When ordered Zn0.5Hg0.5Se0.25S0.75 (P1) is calculated with HSE (remark: without LO-TO splitting), the highest zone-center phonon is 334 cm⁻¹.

When SrCdO2 (R-3m) is calculated with GGA-PBEsol, the electron effective mass is 0.26 electron masses.

We ran GGA-PBEsol on W3VCN (Imm2) (under biaxial strain of -3% in the (010) plane) and found that its lowest optical phonon at the zone centre (negative if imaginary) is 123.9 cm⁻¹.

We ran r²SCAN on WAs2 (C2/m) (ε_biax = +2.4% in the (010) plane, all other strains zero) and found that its mean distance to the nearest neighbour is 2.587 Å, its shortest distance from As to its first shell of neighbours is 2.510 Å and its longest distance from As to its first shell of neighbours is 3.019 Å.

In the lab, InSb (zincblende, F-43m) shows a band gap of 0.17 eV (300 K). When InSb-IV (Cmcm) is calculated with GGA-PBEsol, the calculated band gap is 0.00 eV.

In experiments on unstrained Ba3Lu4O9 (R3), the band gap is 5.64 eV (powder, diffuse reflectance). When Ba3Lu4O9 (R32) (+2% biaxial strain in the (0001) plane) is calculated with mBEEF, the calculated smallest direct gap is 3.864 eV.

We ran rVV10 on Sn2TeS6 (P-31m) and found that its bulk modulus is 34 GPa.

When Sc2O (P-3m1) is calculated with rMS-RPBEl, the formation energy is -1.84 eV per atom.